First-principles data

C10H2CuF12O4 (P-1, no. 2), 1 GPa
functional: r²SCAN+D3(BJ)-ATM
volume: 11 Å³/atom
lab value: C10H2CuF12O4 (P-1) at ambient pressure: volume = 12.02 Å³/atom (100 K, diffraction)

C4H9Cl2F3O3PSeSb (P2_1/c, no. 14)
functional: HISS+SOC
calculated smallest direct gap: 5.020 eV
hole mass (harmonic mean over directions): 3.201 m_e

SrMnAs (P4/nmm, no. 129), 4.5 GPa
functional: PET-OMat-S (machine-learned potential)
shear modulus (Hill average): 36.80 GPa
Young's modulus (Hill average): 92.03 GPa
elastic constant C11: 130.0 GPa
elastic constant C12: 52.79 GPa
elastic constant C13: 45.83 GPa
elastic constant C33: 58.05 GPa

Zn6Sn (R-3m), on the lattice of Ag6Sn
functional: r²SCAN
density of states within about 0.2 eV of the Fermi level: 0.357 states/eV per atom

Ca2Co2CuO5 (Amm2, no. 38), biaxial ε_∥ = +1%, (001) plane
functional: GGA-PBEsol
remark: doubtful
volume: 11 Å³/atom

BaZr4O9 (Pmmn, no. 59)
functional: GGA-PBEsol
calculated smallest direct gap: 4.489 eV

SnSe2 (R-3m, no. 166)
functional: r²SCAN+D3(BJ)
calculated smallest direct gap: 0.821 eV
lab value: SnSe2 (CdI2 type (C6), P-3m1): smallest direct gap = 1.62 eV (direct transition, optical absorption)

FeWO4 (P-1), on the lattice of CuWO4
functional: HSE
largest spin moment on one atom: 3.664 μB
lab value: unstrained FeWO4 (P2/c): ordered moment = 4.75 μB (for Fe, 30 K, neutron powder diffraction)

Ca2PI (P3m1, no. 156)
functional: SCAN
remark: doubtful
hole mass (harmonic mean over directions): 1.221 m_e

NdRh6Ge4 (P-6m2, no. 187)
functional: rMS-RPBEl
remark: doubtful: it includes the strain energy of another functional's geometry
energy of formation: -0.8 eV/atom

IrNiCu2Ag3 (Cm, no. 8)
functional: r²SCAN
density of states within about 0.2 eV of the Fermi level: 0.613 states/eV per atom

Sn2SiSe3S (Cc, no. 9)
functional: HSE
energy of formation: -0.4 eV/atom